First-principles data

Compound  Symmetry  System  experiment  Method  Remark  Result
(11-20)-oriented rhombohedral Li$_4$ZnN$_2$ surface  R-3m  5.4 Å film  -  DFT (PBEsol)  -  ionization potential 3.9 eV
tetragonal TiVIn  I4mm  -  -  HSE06 hybrid DFT  -  volume 18 Å³/atom
(001)-oriented wolframite-type GaTaO$_4$ surface  -  12.4 Å film  -  DFT (PBEsol)  -  electron affinity 4.0 eV
MgAu2Sn  P4/mmm  neutral B interstitial, 32-atom cell  -  DFT-LDA  -  density of states within about 0.4 eV of the Fermi level 0.319 states/eV per atom
Ag3KRb2Sb2  No. 166  neutral potassium antisite on the rubidium site, 32-atom cell, from the pure elements  -  HSE06 hybrid DFT  doubtful: it includes the strain energy of another functional's geometry  formation energy -0.1 eV
PdCoO$_2$ delafossite  -  neutral interstitial C atom (C$_{i}$), 28-atom cell  -  HLE17  -  density of states within about 0.4 eV of the Fermi level 0.221 states/eV per atom
(100)-oriented orthorhombic GdPd$_2$Si surface  Pnma  7.3 Å film  -  HSE06 hybrid DFT  -  density of states within about 0.2 eV of the Fermi level 0.375 states/eV per atom; spin polarisation near the Fermi level 26.30 %; largest spin moment on one atom 7.172 μB
CdSe  P42/mnm  (001) surface, 10.8 Å film  -  HSEsol  doubtful: it includes the strain energy of another functional's geometry  surface energy 0.4 J/m2
orthorhombic Na$_2$PtSe$_2$  Cmc2$_1$  Na-site Li (LiNa) (8-fold site), 1 in 12  -  GW (G0W0@HSE06)  -  theoretical widest gap near the Fermi level 2.274 eV; theoretical gap between filled and empty levels 2.274 eV
orthorhombic Ba$_2$HgAsP  Cmc2$_1$  -  -  MACE-MPA-0 (machine-learned potential)  -  bulk modulus 35 GPa
rhombohedral KMg$_3$ZnBi$_3$  R3m  -  -  HSE06 hybrid DFT  -  theoretical band gap 0.0 eV
(110)-oriented tetragonal RuPtNi$_3$Al$_5$ surface  P4mm  8.4 Å film  -  HSE06 hybrid DFT  -  theoretical band gap 0.0 eV
(100)-oriented tetragonal YTi$_2$Co$_2$ surface  I4/mmm  4.1 Å film  -  HISS  -  theoretical band gap 0.0 eV
Sr2Ni3  P-3m1  (10-10) surface, 10.5 Å film  -  HSE03  doubtful: the cells may be in different spin or electronic states, so their differences needn't come from the stated change  density of states within about 0.2 eV of the Fermi level 0.764 states/eV per atom
(10-10)-oriented hexagonal CmCl$_3$ surface  P6$_3$/m  12.7 Å film  -  HSE06 hybrid DFT  -  largest spin moment on one atom 6.783 μB
(10-10)-oriented rhombohedral SrNiSi$_2$ surface  R-3m  4.5 Å film  -  HSE06 hybrid DFT  -  theoretical band gap 0.0 eV
rhombohedral Ca$_2$Pt$_3$Cu  R-3m  neutral Ca-on-Pt antisite defect (CaPt), 24-atom cell, from the pure elements  -  r2SCAN+SOC  doubtful: it includes the strain energy of another functional's geometry  formation energy 2.4 eV
orthorhombic K$_2$CuNbSe$_4$  Fddd  -  a = 5.745, b = 13.444, c = 23.907 Å (on the paper's own axes)  r2SCAN meta-GGA  -  lattice constant a 5.731 Å; lattice constant b 13.64 Å; lattice constant c 24.15 Å; density 3.875 g/cm³; mean distance to the nearest neighbour 2.687 Å; shortest distance between two atoms 2.413 Å
tetragonal Pt$_2$Cu  I4/mmm  -  -  r2SCAN meta-GGA  -  volume 14 Å³/atom
rhombohedral Bi  -  substitutional Cd (CdBi), 1 in 32  -  SCAN+rVV10  doubtful: it includes the strain energy of another functional's geometry  substitution energy 0.9 eV
tetragonal Cu$_2$ZnSnS$_4$  I-4  Zn-site Ni (NiZn), 1 in 4  -  r2SCAN+rVV10  -  net spin moment of the cell 2 μB; largest spin moment on one atom 1.102 μB
hexagonal Ti$_3$Rh$_2$In$_3$  P-62m  neutral In-on-Ti antisite defect (InTi), 24-atom cell  -  optPBE-vdW  -  density of states within about 0.4 eV of the Fermi level 0.679 states/eV per atom
monoclinic Ir$_3$Cu  C2/m  neutral Cu vacancy (VCu), 36-atom cell, Ir-rich  -  r2SCAN meta-GGA  -  formation energy 1.5 eV
tetragonal PtPd$_6$Ag  P4/mmm  -  -  r2SCAN meta-GGA  -  density of states within about 0.4 eV of the Fermi level 1.436 states/eV per atom